Calculated properties

| Compound | Space group | Case | Method | Mean atomic volume [Å^3/atom] | experiment |
|---|---|---|---|---|---|
| In3Al2P5 | R3m | - | r2SCAN meta-GGA | 23.6 | - |
| AlIn2SbAs2 | Imm2, no. 44 | - | DFT (PBEsol) | 28.4 | - |
| TaS4 | P4/mcc, no. 124 | - | DFT (PBEsol) | 18.2 | - |
| Na2Zn2O3 | P43212 | +1% biaxial strain in the (100) plane | DFT (PBEsol) | 12.9 | unstrained Na2Zn2O3 (P21/c): volume = 12.91 Å³/atom (diffraction) |
| NiAuNa4O5 | Cmcm, no. 63 | - | PBE+U | 13.5 | - |
| In3AlB2N6 | Cm | - | LAK | 11.5 | - |
| octalithium stannate (Li8SnO6) | R-3, no. 148 | biaxial ε_∥ = -1%, (10-10) plane | DFT (PBEsol) | 8.6 | unstrained Li8SnO6 (R-3): volume = 8.77 Å³/atom (diffraction) |
| ditantalum pentoxide (Ta2O5) | Pmm2, no. 25 | under an applied pressure of 5 GPa | PET-OMat-S (machine-learned potential) | 12.5 | Ta2O5 (Pmmm) at ambient pressure: volume = 12.73 Å³/atom (diffraction) |
| Zn4Mg2SSe5 | P3m1, no. 156 | biaxial ε_∥ = +1.6%, (0001) plane | MACE-MPA-0+D3(BJ) (machine-learned potential) | 23.9 | - |
| wurtzite zinc telluride | - | - | PBE+D3(BJ) | 28.2 | volume = 27.59 Å³/atom (diffraction) |
| RuFe3C4 | R3 | -2.25% biaxial strain in the (11-20) plane | PET-OMAD-S (machine-learned potential) | 8.3 | - |
| HfCuBaO4 | I4mm, no. 107 | under an applied pressure of 8 GPa | PET-OMAD-S (machine-learned potential) | 12.5 | - |